Calculated properties

| Formula | Symmetry | System | experimental value | Method | Remark | Result |
|---|---|---|---|---|---|---|
| ordered Ge$_{0.5}$Si$_{0.5}$ | No. 186 | - | Ge0.5Si0.5 (alloy, amorphous): optical gap 1.43 eV (film, hydrogenated a-Si,Ge:H, about 50 at.% Ge, magnetron sputtered, Tauc plot) | hybrid DFT (HSE06) | - | calculated energy gap 1.1 eV |
| Ra-Au-Hg-Tl compound Ra$_{4}$AuHg$_{2}$Tl | No. 166 | - | - | DFT-PBEsol | - | ω$_{log}$ 5.1 meV; clean-limit London penetration depth 58 nm; ξ$_{0}$ (clean limit) 1343 nm; λ × mean-squared phonon energy 17 meV² |
| Hf-Ti-Ta compound Hf$_{2}$Ti$_{3}$Ta | No. 187 | - | - | DFT (r2SCAN) | - | atomic volume 19 Å³/atom |
| La4PaCoRu | Cc | - | - | DFT (r2SCAN) | - | atomic volume 28 Å³/atom |
| BaMgGa | P4/nmm | - | - | DFT-PBEsol | - | net magnetization 0.0 Bohr magnetons per atom |
| indium monoiodide | No. 63 | - | volume 37.20 Å³/atom (diffraction) | r2SCANh | - | atomic volume 38 Å³/atom |
| NaCl-type terbium monobismuthide | - | - | volume 30.96 Å³/atom (diffraction) | PBEsol, at 300 K with vibrations | - | PBEsol volume at 300 K including vibrational effects 30.78 Å³/atom |
| Al$_{3}$C$_{4}$SiZr | No. 156 | - | - | DFT (r2SCAN) | - | atomic volume 11 Å³/atom |
| Ba2PbO3 | Cm | - | - | r2SCAN+rVV10 | - | atomic volume 20 Å³/atom |
| Lu-Ru-Os compound Lu$_{4}$RuOs | No. 123 | - | - | DFT (r2SCAN) | - | energy above the convex hull of competing phases 1 meV/atom; DOS at the Fermi level 0.38 per eV per atom |
| Ba$_{2}$BrN | No. 166 | - | - | DD-r2SCANH with spin-orbit coupling | - | difference between the lowest direct and fundamental band gaps (E$_{dir}$ − E$_{g}$) in DD-r2SCANH 0.00 eV |
| O$_{4}$SbTa | No. 9 | - | - | DFT (r2SCAN) | without LO-TO splitting | top zone-centre optical mode 930 cm^-1 |
| lithium tantalum manganese arsenide LiTaMnAs | No. 216 | - | - | DFT (r2SCAN) | - | net magnetization 0.0 Bohr magnetons per atom |
| Zr3Fe8Sn | P-4m2 | - | - | DFT (r2SCAN) | - | rms electron velocity at the Fermi level 2.58 10⁵ m/s; ω$_{p}$↑² − ω$_{p}$↓² (↑ majority spin, ↓ minority spin) 0.7 eV² |
| silver cadmium scandium iodide AgCdScI$_{6}$ | No. 1 | - | - | r2SCAN+rVV10 | - | formation energy from the elements -0.9 eV per atom |
| HLaRuSi | No. 129 | - | - | DFT-PBEsol | - | square-wire resistivity ρ (w = 8 nm, T = 300 K) 81.7 uOhm cm |
| GePdSe | No. 31 | - | - | r2SCAN+rVV10 | - | net magnetization 0.0 Bohr magnetons per atom |
| PRh$_{4}$Si | No. 123 | - | - | DFT (r2SCAN) | - | atomic volume 14 Å³/atom |
| Li2IrAl | F-43m | - | - | PBEsol with the coupling to phonons | - | electronic heat capacity coefficient γ$_{el}$ 3.31 mJ/(mol K²) |
| gallium sulfide Ga$_{6}$S$_{7}$ | No. 164 | - | - | a fit to the RPA's screening (on r2SCAN's bands) | - | inverse screening length μ 1.23 Å⁻¹ |
| MnZr6I12 | R-3 | - | - | r2SCAN+rVV10 | - | theoretical density 5.52 g cm⁻³; energy above the convex hull of competing phases -20 meV/atom; energy of cohesion 4.00 eV per atom; DOS at the Fermi level 0.34 per eV per atom |
| sodium tantalum tungsten boride NaTaWB$_{6}$ | No. 160 | - | - | DFT (r2SCAN) | - | formation energy from the elements -0.4 eV per atom |
| beta-platinum(IV) oxide | - | temperature: 300 | - | Boltzmann equation in PBEsol | - | mean κ$_{L}$ at 300 K (BTE, PBEsol) 139.9 W/m-K; phonon thermal conductivity κ$_{ph}$ in the direction where it is lowest, from the Boltzmann equation with the PBEsol functional at 300 K 99.97 W/m-K; ratio of κ$_{ph}$ in the most conductive direction to that in the least conductive (300 K, Boltzmann equation, PBEsol) 2.13; PBEsol-BTE average phonon linewidth normalized by frequency at 300 K 0.2 %; ratio of off-diagonal to total phonon thermal conductivity at 300 K in a PBEsol BTE calculation 0.0 % |
| Al$_{6}$O$_{11}$Sr$_{4}$Te | No. 8 | - | - | G0W0 with the Bethe-Salpeter equation (from r2SCAN) | - | lowest G₀W₀-BSE excitation energy at Q = 0 4.03 eV; calculated E$_{b}$ of the optical-gap exciton 1.12 eV |
| Ba-Au-In-Bi compound BaAuInBi | No. 63 | - | - | r2SCAN+rVV10 | - | formation energy from the elements -0.7 eV per atom |
| titanium cadmium boride Ti$_{3}$CdB$_{4}$ | No. 187 | - | - | DFT (r2SCAN) | - | net magnetization 0.0 Bohr magnetons per atom |
| Ga2O3 | Cc | - | Ga2O3 (β, C2/m): electronic permittivity 3.57 | DFT (r2SCAN) | - | ε$_{∞}$ 3.14; min ω$_{opt}$(Γ) 99 cm^-1; maximum zone-center phonon frequency with LO-TO splitting 811 cm^-1; mean polar phonon frequency 304 cm^-1 |
| La-Au-Cd compound LaAu$_{2}$Cd | No. 225 | - | - | DFT-PBE | - | calculated energy gap 0.0 eV |
| Zr2Sn | P4/nmm | - | - | DFT-PBE | - | formation energy from the elements -0.5 eV per atom |
| Rb2AuTl | Fm-3m | - | - | DFT-PBEsol | - | atomic volume 36 Å³/atom |
| zinc phosphorus triselenide | No. 12 | - | - | DFT (r2SCAN) | - | DOS effective mass of electrons m$_{de}$ 0.27 mₑ; minimum directional electron effective mass 0.18 mₑ; m*$_{e}$ along the heaviest axis 0.65 mₑ; splitting between the lowest and next conduction bands at the conduction band minimum 0.85 eV; valence-band DOS effective mass 1.27 mₑ; lowest hole effective mass in any crystal direction 0.43 mₑ |
| Co8S9Cl60 | C2 | - | - | DFT (r2SCAN) | - | reflectivity at 58.4 nm (TDDFT) 11.1 %; reflectivity at 30.4 nm (TDDFT) 0.38 %; inverse absorption coefficient α⁻¹ at 58.4 nm from time-dependent density functional theory 9.3 nm; inverse absorption coefficient α⁻¹ at 30.4 nm from time-dependent density functional theory 157.5 nm; absorption length ratio L$_{abs}$(30.4 nm)/L$_{abs}$(58.4 nm) 17.0 |